DFT results

HSE06 gives Pt4SeS3 (P-4m2) a calculated lowest direct bandgap of 1.56 eV, a calculated electronic band gap Eg with SOC included of 1.47 eV and a calculated direct gap Eg,dir with spin-orbit coupling included of 1.47 eV. GW (G0W0 from r2SCAN) predicts that luneburgite Mg₃[BPO₄(OH)₃]₂·6H₂O has a calculated lowest direct bandgap of 9.20 eV, a spectral weight of the quasiparticle peak at the VBM of 0.82 and a spectral weight of the quasiparticle peak at the CBM of 0.88. HSE06 gives orthorhombic Ca₄N₂Pd (Cmcm) a calculated lowest direct bandgap of 0.88 eV and a calculated electronic band gap Eg with SOC included of 0.76 eV. HSE06 predicts that triclinic C₃₂H₃₄N₄O₆ (P-1) has a calculated lowest direct bandgap of 2.61 eV and a calculated electronic band gap Eg with SOC included of 2.57 eV. HSE06 predicts that tetragonal H₅PtRb₃ (P4/mbm) has a calculated lowest direct bandgap of 4.20 eV, a calculated electronic band gap Eg with SOC included of 3.66 eV and a calculated direct gap Eg,dir with spin-orbit coupling included of 4.17 eV. HSE06 predicts that cubic cesium sodium indium chloride (Fm-3m) has a calculated lowest direct bandgap of 4.57 eV and a calculated electronic band gap Eg with SOC included of 4.55 eV. Experimentally, it has an optical gap of 4.9 eV (powder, UV-vis absorption). HSE06 predicts that alpha-cobalt(II) pyrophosphate has a calculated lowest direct bandgap of 4.66 eV. HSE06 gives triclinic Cl₃FeH₄N (P1) a calculated lowest direct bandgap of 3.49 eV.